First-principles data

When wurtzite copper(I) chloride (under uniaxial strain of -3% in the [11-20] direction, other dimensions fixed) is calculated with DFT-PBE, the E(ε) − E(0) is 3.877 meV/atom and the stress along the uniaxial loading direction (positive for tension) is -1.836 GPa.
When Cs2PdF6 [Fm-3m] (+2% uniaxial strain along [111]) is calculated with PET-OMAD-S (machine-learned potential), the E(ε) − E(0) is 0.477 meV/atom and the stress along the uniaxial loading direction (positive for tension) is 0.373 GPa.
We ran DFT-PBE on rock-salt TiC [Fm-3m] (remark: without LO-TO splitting) and found that its highest optical phonon frequency at Γ is 514 1/cm.
We ran optB88-vdW on B2 MgAg [Pm-3m] and found that its mean atomic volume is 18.8 A^3/atom. Experimentally, it has a volume of 17.64 Å³/atom (diffraction).
When tetragonal Sr2NiCoO6 [P4/mmm] is calculated with SevenNet-0 (machine-learned potential), the mean atomic volume is 11.8 A^3/atom.
When an ultrathin sheet of NbSnSe2Te2 (+2.4% in-plane biaxial strain) is calculated with DFT (LDA), the electronic density of states near the Fermi level (within about 0.2 eV) is 0.427 states/eV per atom.
We ran DFT-PBEsol on tetragonal MnFeCo3Ni3 [P4mm] (under uniaxial strain of +4.5% in the [001] direction, other dimensions fixed) (remark: doubtful) and found that its spin polarization near the Fermi level is -20.99 % and its E(ε) − E(0) is 15.39 meV/atom.
When tetragonal Nb2SiC [P4/mmm] (under biaxial strain of +1% in the (001) plane) is calculated with DFT-PBE, the electronic density of states near the Fermi level (within about 0.2 eV) is 0.540 states/eV per atom, the average band velocity magnitude at EF is 5.555 10⁵ m/s, the E(ε) − E(0) is 4.095 meV/atom and the average in-plane stress (tensile positive) is 4.617 GPa.
We ran HSE06@PBE on an ultrathin sheet of In3GaSe3S and found that its ionization potential (IP) is 6.45 eV.
We ran DFT-PBE on Sn3Ge4C [P3m1] (-2.25% biaxial strain in the (10-10) plane) and found that its mean atomic volume is 24.1 A^3/atom.
When tetragonal Ca2BiTaO6 [I4/m] is calculated with DFT-PBE, the electron band mass is 0.59 m_0.
When monoclinic PtNiSi2 [Pm] (under +1.5% shear between [100] and [010]) is calculated with PET-OMAD-S (machine-learned potential), the E(ε) − E(0) is 0.847 meV/atom and the shearing stress is 1.333 GPa.
When monoclinic Ni4B3 [C2/c] (under biaxial strain of +3% in the (100) plane) is calculated with DFT-PBEsol, the electronic density of states near the Fermi level (within about 0.4 eV) is 0.444 states/eV per atom.
When rhombohedral Li8PbO6 (octalithium plumbate) [R-3] is calculated with WC, the mean atomic volume is 9.4 A^3/atom. Measurements on it find a volume of 9.24 Å³/atom (diffraction).
When cubic Cr4Pt2B [Fd-3m] is calculated with DFT-PBE, the length of lattice vector a is 11.29 angstrom.
We ran DFT-PBE on dhcp aluminum (under biaxial strain of +1% in the (0001) plane) and found that its electronic density of states near the Fermi level (within about 0.2 eV) is 0.419 states/eV per atom, its average band velocity magnitude at EF is 12.92 10⁵ m/s, its E(ε) − E(0) is 1.755 meV/atom and its average in-plane stress (tensile positive) is 1.702 GPa.
When rhombohedral LiInHf2O6 [R3] (uniaxial [0001] strain of +2%) is calculated with DFT-PBEsol, the mean transverse strain ε_trans is -0.341 %.
When orthorhombic Sr4Ni6TeO16 [Fmm2] is calculated with PBE+U, the enthalpy of formation is -1.64 eV per atom.
When cubic VNiSi [F-43m] (under biaxial strain of +4.5% in the (111) plane) is calculated with DFT-PBEsol, the total magnetic moment per atom is 0.31 μ_B/atom.
We ran DFT (LDA) on cubic perovskite calcium stannate [Pm-3m] and found that its G_VRH is 93.57 GPa, its polycrystalline Young's modulus (Hill) is 238.8 GPa, its elastic stiffness c11 is 349.1 GPa, its elastic stiffness c12 is 91.89 GPa and its elastic stiffness c44 is 75.48 GPa. In the lab, CaSnO3 (Pnma) shows a shear modulus of 89.3 GPa (powder, ultrasonic interferometry).
We ran SevenNet-l3i5 (machine-learned potential) on orthorhombic Zn3Se2Te [Imm2] (remark: without LO-TO splitting) and found that its highest optical phonon frequency at Γ is 202 1/cm.
We ran rigid-ion Morse (force field) on tetragonal ZrTi3O8 [P-4m2] (uniaxial [110] strain of +0.75%) and found that its E(ε) − E(0) is 0.461 meV/atom and its stress along the uniaxial loading direction (positive for tension) is 1.604 GPa.
When trigonal InAlN2 [P3m1] is calculated with DFT (LDA), the theoretical energy gap is 0.76 eV. In experiments on Al0.5In0.5N (alloy, wurtzite, P63mc), the optical gap is 2.56 eV (film, sputtered on sapphire, degenerate n-type 10^20-10^21 cm-3, Burstein-Moss shifted).
When tetragonal LaAgPb5 [P4/mmm] is calculated with PET-OMAD-S (machine-learned potential), the G_VRH is 6.74 GPa, the polycrystalline Young's modulus (Hill) is 19.26 GPa, the elastic stiffness c11 is 50.42 GPa, the elastic stiffness c12 is 42.40 GPa, the elastic stiffness c13 is 41.80 GPa and the elastic stiffness c33 is 57.39 GPa.
We ran MACE-MPA-0 (machine-learned potential) on Sr2BiTaO6 [P4/mmm] (remark: without LO-TO splitting) and found that its highest optical phonon frequency at Γ is 751 1/cm.
We ran SevenNet-0 (machine-learned potential) on rhombohedral CaMn4O8 [R-3m] (under biaxial strain of +1% in the (0001) plane) and found that its E(ε) − E(0) is 1.933 meV/atom and its average in-plane stress (tensile positive) is 2.276 GPa.
We ran DFT-r2SCAN on tetragonal AuO2 (gold dioxide) [I41/amd] and found that its electronic density of states near the Fermi level (within about 0.2 eV) is 0.309 states/eV per atom and its relative energy vs. the Fd-3m polymorph is -62.38 meV/atom.
We ran AM05 on rhombohedral Ag3AsO3 [R3c] (biaxially strained by +2% in the (0001) plane, cell otherwise fixed) (remark: doubtful: the k-points may have missed a band edge, or a crossing of bands) and found that its electron band mass is 1.14 m_0.
We ran SCAN on trigonal Cr2SeTe [P-3m1] (remark: doubtful: it includes the strain energy of another functional's geometry) and found that its enthalpy of formation is -0.54 eV per atom.
We ran DFT-PBE on monoclinic Y2HfGeO7 [Cm] (uniaxial [010] strain of +1.6%) and found that its theoretical energy gap is 4.43 eV.
When tetragonal LaIn2Sn [P4/mmm] (under biaxial strain of +0.5% in the (110) plane) is calculated with MACE-MPA-0 (machine-learned potential), the mean atomic volume is 27.7 A^3/atom.
We ran revPBE on rhombohedral TiCoNiSi3 [R3m] (under biaxial strain of +2% in the (0001) plane) and found that its electronic density of states near the Fermi level (within about 0.2 eV) is 0.458 states/eV per atom.